trigonal GST147 | PBE0@PBE (remark: doubtful: the step to a band edge, which was taken from another method's bands, may not hold here) | theoretical band gap 0.72 eV; vs observed: GeSb4Te7 (amorphous): optical gap = 0.5 eV (film, optical transmission)
ZnGe3O7 (space group C2) | HSE06@PBE | theoretical band gap 4.21 eV
In2GaAlO6 (space group R3), +3% uniaxial strain along [11-20], other dimensions held | HSE06@PBE | theoretical band gap 3.48 eV
Li4Cl3Br (space group C2/m), +1.2% biaxial strain in the (010) plane | PBE0@PBE | theoretical band gap 7.43 eV
SrAl2ZrO6 (space group R32) | B3LYP | theoretical band gap 5.46 eV
CoNi2Cu2 (space group I4/mmm) | GGA-PBEsol | theoretical band gap 0.00 eV
SrAuMnAs2 (space group I-4m2) | optB88-vdW | theoretical band gap 0.00 eV
γ-tin difluoride, +4.5% uniaxial strain along [001] | HSE06@PBE | theoretical band gap 4.08 eV
tungsten(VI) sulfide (WS3) (space group P6/mmm), at 8 GPa | HSE06 hybrid DFT | theoretical band gap 0.00 eV
KLiAu2S2 (space group Amm2), +0.8% biaxial strain in the (001) plane | r2SCAN+D3(BJ)-ATM | theoretical band gap 2.13 eV
Zr4O7Se (space group Pmm2) | r2SCAN meta-GGA | theoretical band gap 1.52 eV
B6N5P (space group Cm), -1.2% biaxial strain in the (001) plane | GFN1-xTB (tight binding) | theoretical band gap 3.47 eV
SnSiO4 (space group Cmmm), -3% biaxial strain in the (100) plane | GW (G0W0 from LDA) | theoretical band gap 4.88 eV
YSc2AlN4 (space group Cccm) | r2SCAN meta-GGA | theoretical band gap 0.86 eV
ZnInAlS4 (space group I-4), on the lattice of ZnGaAlS4 | DFT-LDA | theoretical band gap 2.17 eV
SnGe4Si (space group C2) | DFT-LDA | theoretical band gap 0.28 eV
SnCdSSe, 2D sheet, -1.6% biaxial strain in its plane | HSE06 hybrid DFT | theoretical band gap 0.69 eV
PbAl2ZrO6 (space group Imm2) | GGA-PBEsol | theoretical band gap 2.31 eV
RbTlBi2O4 (space group C2) | HSE06@PBE | theoretical band gap 2.96 eV
In2GaAs3 (space group P3m1), on the lattice of In2GaP3 | HSE06 hybrid DFT | theoretical band gap 0.95 eV
zinc monoxide (ZnO) | PBE+D3(BJ) | theoretical band gap 0.75 eV; vs observed: band gap = 3.2 eV (bulk)
ScH2F (space group P4/mmm), on the lattice of InH2F | HSE06 hybrid DFT | theoretical band gap 3.68 eV
SnGeSb4Se8 (space group Cm) | HSE06@PBE | theoretical band gap 0.38 eV
BiGaSe2Te (space group P3m1), at 0.5 GPa | rev-vdW-DF2 | theoretical band gap 0.00 eV
Zr3Hf3N8 (space group Imm2) | DFT-LDA | theoretical band gap 0.62 eV
SrPbPI (space group R3m) | rev-vdW-DF2 | theoretical band gap 1.55 eV
rocksalt sodium fluoride (space group Fm-3m), +3% shear strain between [001] and [110] | GGA-PBE | theoretical band gap 6.02 eV; vs observed: unstrained NaF (Fm-3m): band gap = 11.5 eV (approximate)
cubic lanthanum aluminium oxide | GW (G0W0 from PBE) | theoretical band gap 4.70 eV; vs observed: LaAlO3 (R-3c): band gap = 5.6 eV (single crystal, optical measurement)
HfZr2TiO8 (space group I-42m), +0.5% uniaxial strain along [110] | r2SCAN meta-GGA | theoretical band gap 3.83 eV
Li2H6SeSO10 (space group P1) | PBE0@PBE | theoretical band gap 6.97 eV
ZnAlGaSe4 (space group I-4) | HSEsol | theoretical band gap 2.87 eV
CaSrHf2O6 (space group P4/mmm), at 2.5 GPa | optB88-vdW | theoretical band gap 3.80 eV